Q: What does vdW-DF-cx give for In₃GaTe₂Se₂ (space group Cm) (-1% uniaxial strain along [100]) (remark: doubtful: the gap is so narrow that the bands may be crossed or inverted)?
A: The theoretical band gap is 0.1 eV.

Experiment gives GaP (F-43m) a volume of 20.24 Å³/atom (diffraction).
Q: What does MACE-MPA-0 (machine-learned potential) give for gallium(III) phosphide?
A: The volume is 21 Å³/atom.

Task: estimate the PBE+D3(BJ) result for Ga₂AlAs₃ (space group P6₃mc).
Answer: hole mass (harmonic mean over directions) 0.126 m_e

As measured, HfSiO4 (I41/amd) at ambient pressure has a volume of 10.73 Å³/atom (diffraction).
Task: estimate the SevenNet-0+D3(BJ) (machine-learned potential) result for hafnium orthosilicate (space group P2/c) (at 8 GPa).
Answer: volume 11 Å³/atom

Task: estimate the PBEsol+D3(BJ) result for an atomically thin sheet of copper indium selenide.
Answer: electron affinity 3.9 eV

Q: What does PBE give for KLuSn₂O₆ (space group Amm2)?
A: The volume is 14 Å³/atom.

Q: What does PBE give for WSe3 (space group Pbca)?
A: The formation energy is -0.1 eV/atom.

Experiment gives SiC (3-layer polytype, F-43m) at ambient pressure a highest zone-centre phonon of 795 cm⁻¹ (Raman).
Q: What does PBEsol give for wurtzite carborundum (at 10 GPa) (remark: without LO-TO splitting)?
A: The highest zone-center phonon is 870 cm-1.

Q: What does r²SCAN give for Mn2SeTe (space group P-6m2) (+1% biaxial strain in the (11-20) plane)?
A: The largest spin moment on one atom is 4.163 μB.

As measured, RbI (Fm-3m) has a static permittivity of 4.91 (290 K).
Task: estimate the PBEsol result for CsCl-type RbI (space group Pm-3m).
Answer: static dielectric constant 8

Task: estimate the r2SCAN+rVV10 result for ScNb₂VB₄ (space group P1).
Answer: density of states within about 0.4 eV of the Fermi level 0.418 states/eV per atom and energy relative to the Amm2 order -18.51 meV/atom

Task: estimate the LDA result for La2CoSnO6 (space group Fm-3m).
Answer: magnetic moment 0.0 μB/atom

As measured, unstrained ZrSiS (tetragonal PbFCl-type, P4/nmm) has a highest zone-centre phonon of 347 cm⁻¹ (single crystal, 300 K, Raman spectroscopy).
Task: estimate the PBEsol result for ZrSiS (space group P4/nmm) (+1.6% biaxial strain in the (110) plane, other dimensions held) (remark: without LO-TO splitting).
Answer: highest zone-center phonon 370 cm-1

Q: What does SevenNet-0 (machine-learned potential) give for Ag2ScAlO4 (space group P-3m1)?
A: The lowest optical phonon at the zone centre (negative if imaginary) is 42.35 cm⁻¹.

Q: What does PBE give for cubic perovskite caesium cadmium fluoride (space group Pm-3m) (+2% biaxial strain in the (111) plane)?
A: The static dielectric constant is 11.

Q: What does PBE give for Cd₂SSe (space group P-4m2) (-2.4% biaxial strain in the (001) plane)?
A: The hole mass (harmonic mean over directions) is 0.202 m_e, the energy relative to the unstrained cell is 4.955 meV/atom and the mean in-plane stress, positive in tension is -1.159 GPa.

Q: What does PBEsol give for ZrGe₂SiO₈ (space group Cmmm)?
A: The volume is 10 Å³/atom.

Experimentally, Fe0.5Ni0.5 (alloy, Fm-3m) has a saturation moment per atom of 1.69 μB (experimental value quoted from Swartzendruber et al.).
Q: What does BLYP give for NiFe (space group P4/mmm)?
A: The magnetic moment is 1.5 μB/atom.

Q: What does PBEsol give for InGaAl2O6 (space group Cm)?
A: The shortest distance from O to its first shell of neighbours is 1.766 Å and the longest distance from O to its first shell of neighbours is 2.197 Å.

Task: estimate the r2SCAN+D3(BJ) result for CdI2-type MgI2 (space group P-3m1) (+2.4% biaxial strain in the (0001) plane) (remark: without LO-TO splitting).
Answer: highest zone-center phonon 250 cm-1

Task: estimate the PBE result for Sc2Al3BN6 (space group Cm).
Answer: lattice constant a 11.12 Å, lattice constant b 3.196 Å, lattice constant c 7.389 Å, density 3.388 g/cm³, mean distance to the nearest neighbour 1.829 Å and β of the conventional cell 97.25 °

Q: What does PBE give for a sheet of MoSe2 (on the lattice of MoS2)?
A: The theoretical smallest direct gap is 1.903 eV.

Q: What does PBE give for Tl2ZnZrS4 (space group C2/m) (+3% biaxial strain in the (001) plane, other dimensions held)?
A: The hole mass (harmonic mean over directions) is 0.667 m_e, the energy relative to the unstrained cell is 10.71 meV/atom and the mean in-plane stress, positive in tension is 2.193 GPa.

Experiment gives unstrained Na3BiO4 (P2/c) a volume of 13.08 Å³/atom (diffraction).
Q: What does PET-OMat-S (machine-learned potential) give for Na3BiO4 (space group Cmmm) (-2.4% biaxial strain in the (001) plane)?
A: The volume is 13 Å³/atom.

Task: estimate the PBEsol result for LiGaC (space group F-43m) (remark: doubtful).
Answer: mean distance to the nearest neighbour 2.160 Å, lattice constant a 4.989 Å and mean distance from the Li site to its 4 nearest neighbours 2.160 Å

Q: What does r²SCAN give for YScGa₂N₄ (space group P4/mmm) (on the lattice of YScAl2N4) (remark: doubtful)?
A: The density of states within about 0.2 eV of the Fermi level is 0.032 states/eV per atom.

Q: What does PBE give for hexagonal La2O3 (space group P-3m1) (remark: doubtful)?
A: The electron effective mass is 1.40 m_e.

Task: estimate the PBE result for MoNi2Cu (space group Fm-3m).
Answer: density of states within about 0.2 eV of the Fermi level 1.041 states/eV per atom and mean Fermi velocity 2.046 10⁵ m/s

Task: estimate the PBEsol+U result for SnSiO₄ (space group F-43m).
Answer: electron effective mass 0.48 m_e

Q: What does PBEsol give for nickel monosulfide (space group Fm-3m)?
A: The density of states within about 0.4 eV of the Fermi level is 0.681 states/eV per atom, the shear modulus (Hill average) is 54.56 GPa, the Young's modulus (Hill average) is 146.7 GPa, the Poisson's ratio (Hill average) is 0.345, the longitudinal speed of sound in a polycrystal is 6.208 km/s and the transverse speed of sound in a polycrystal is 3.021 km/s.

Q: What does r²SCAN give for Ge2ZrTiO6 (space group P4/mmm)?
A: The electron effective mass is 0.28 m_e.

Q: What does PBE give for Pt₂GeSi (space group Pmn2₁)?
A: The lowest optical phonon at the zone centre (negative if imaginary) is 30.81 cm⁻¹.